Crystal; Space group; System; Theory; Remark; Result; measured
Zn2InN; P63/mmc, hexagonal; at the lattice parameters of Mg2InN; PBEsol; -; mean density of states in a window of roughly ±0.2 eV centred on E_F 0.348 states/eV per atom; -
CMo2; P-3m1, trigonal; -; r2SCAN; -; "mean density of states in a window of roughly ±0.2 eV centred on E_F 0.466 states/eV per atom; average v_F 6.506 10⁵ m/s"; -
β-tin; -; -1% [001] uniaxial strain; LDA+SOC; -; "mean density of states in a window of roughly ±0.2 eV centred on E_F 0.457 states/eV per atom; average v_F 12.76 10⁵ m/s; strain-induced change in total energy 0.659 meV per atom; uniaxial stress (tension positive) -0.839 GPa"; -
TiFe2Ga; Fm-3m; -; r2SCAN; doubtful; "mean density of states in a window of roughly ±0.2 eV centred on E_F 1.138 states/eV per atom; average v_F 2.085 10⁵ m/s; spin polarization near the Fermi level -59.24 %; maximum spin magnetic moment on a single atom 2.563 μ_B"; -
HfTiWC2; R3m, rhombohedral; -; HSEsol; -; mean density of states in a window of roughly ±0.2 eV centred on E_F 0.199 states/eV per atom; -
LaCrSi2; Cmcm, orthorhombic; -; HSE06; not the ground state; "mean density of states in a window of roughly ±0.2 eV centred on E_F 0.301 states/eV per atom; spin polarization near the Fermi level -17.18 %; maximum spin magnetic moment on a single atom 3.323 μ_B"; -
1T-vanadium diselenide; -; biaxial ε_∥ = +1.6%, (0001) plane; PBEsol; -; "mean density of states in a window of roughly ±0.2 eV centred on E_F 0.586 states/eV per atom; average v_F 2.335 10⁵ m/s; spin polarization near the Fermi level 20.52 %; maximum spin magnetic moment on a single atom 0.847 μ_B"; -
Ti3Cu4; I4/mmm; -0.5% uniaxial strain along [001]; r2SCAN; -; "mean density of states in a window of roughly ±0.2 eV centred on E_F 0.397 states/eV per atom; spin polarization near the Fermi level -5.89 %; maximum spin magnetic moment on a single atom 0.382 μ_B; strain-induced change in total energy 0.128 meV per atom; uniaxial stress (tension positive) -0.751 GPa"; unstrained Ti3Cu4 (I4/mmm): ordered moment 0.17 μB (single crystal, for Ti, 5 K, single-crystal neutron diffraction)